Computed values

crystal & symmetry & functional & average volume per atom [Å3/atom] & measured \\
\hline
AlSiTe3 & R-3 & r2SCAN+rVV10 & 29.0 & - \\
Br & Pm-3m & r2SCAN+D3 & 28.6 & Br (Cmce): volume = 32.57 Å³/atom (123 K, diffraction) \\
Hf$_{6}$InPb & P4/mmm, #123 & DFT (r2SCAN) & 22.1 & - \\
VRuPt & Imm2 & DFT (r2SCAN) & 14.0 & - \\
Na$_{2}$UTcO$_{6}$ & P2$_{1}$/c, #14 & r2SCAN+U & 12.5 & - \\
Ca$_{5}$CdSi$_{2}$ & I4/mcm, #140 & DFT (r2SCAN) & 29.0 & - \\
LiCaAgC4 & Cm & DFT (r2SCAN) & 16.9 & - \\
Ni$_{7}$O$_{8}$ & P2$_{1}$/m, #11 & r2SCAN+U & 9.4 & - \\
K$_{2}$Mn$_{3}$S$_{4}$ & Cm, #8 & DFT (r2SCAN) & 22.9 & - \\
Ir$_{2}$S$_{2}$BrCl & Pmm2, #25 & r2SCAN+rVV10 & 20.9 & - \\
PrB$_{2}$O$_{4}$Br & P$\bar{1}$, #2 & DFT-PBE & 14.3 & - \\
NaFeS$_{2}$ & I$\bar{4}$2d, #122 & DFT (r2SCAN) & 23.6 & NaFeS2 (I222): volume = 22.84 Å³/atom (diffraction) \\
PaHfN$_{2}$ & R$\bar{3}$m, #166 & DFT (r2SCAN) & 13.2 & - \\
double perovskite strontium copper tellurate & - & hybrid DFT (HSE06) & 12.5 & volume = 12.49 Å³/atom (diffraction) \\
SnSbAs$_{2}$ & R3m, #160 & DFT (r2SCAN) & 25.9 & - \\
magnesium fluorosilicate & I4/m, #87 & DFT (r2SCAN) & 11.9 & - \\
SiH$_{2}$F$_{2}$ & P2$_{1}$/c, #14 & r2SCAN+D3 & 13.1 & - \\
CsSmPb & P4/nmm & DFT (r2SCAN) & 46.8 & - \\
CsRbMg$_{2}$Bi$_{2}$ & P4mm, #99 & r2SCAN+rVV10 & 36.5 & - \\
KMnO₂ & P2₁/m & r2SCAN+U & 14.8 & - \\
Na$_{2}$B$_{3}$ & I4/mmm, #139 & r2SCAN+rVV10 & 11.9 & - \\
BaPdCl$_{6}$ & R$\bar{3}$m, #166 & r2SCAN+rVV10 & 25.0 & - \\
Nb$_{3}$B$_{2}$H$_{3}$ & Pmmn, #59 & DFT (r2SCAN) & 9.0 & - \\
Sr$_{4}$NiCo$_{2}$O$_{9}$ & Cm, #8 & DFT (r2SCAN) & 12.6 & - \\
Y$_{2}$RhPtGa$_{2}$ & Pmn2$_{1}$, #31 & DFT-PBE & 19.5 & - \\
Ba$_{3}$In$_{2}$O$_{5}$Cl$_{2}$ & I4/mmm, #139 & DFT (r2SCAN) & 18.9 & volume = 18.64 Å³/atom (diffraction) \\
Sc$_{5}$Co$_{2}$In$_{4}$ & Pbam, #55 & DFT (r2SCAN) & 19.7 & - \\
Tl$_{5}$Nb$_{2}$S$_{4}$Br$_{9}$ & Immm, #71 & r2SCAN+rVV10 & 28.6 & - \\
BaBe$_{2}$N$_{2}$ & I4/mcm, #140 & hybrid DFT (HSE06) & 13.3 & - \\
PaXeF$_{9}$ & P1, #1 & r2SCAN+D4 & 15.6 & - \\
H$_{4}$P$_{2}$O$_{3}$ & P1, #1 & r2SCAN+D4 & 12.0 & - \\
NaFeSe$_{2}$ & I$\bar{4}$2d, #122 & r2SCAN+rVV10 & 25.8 & - \\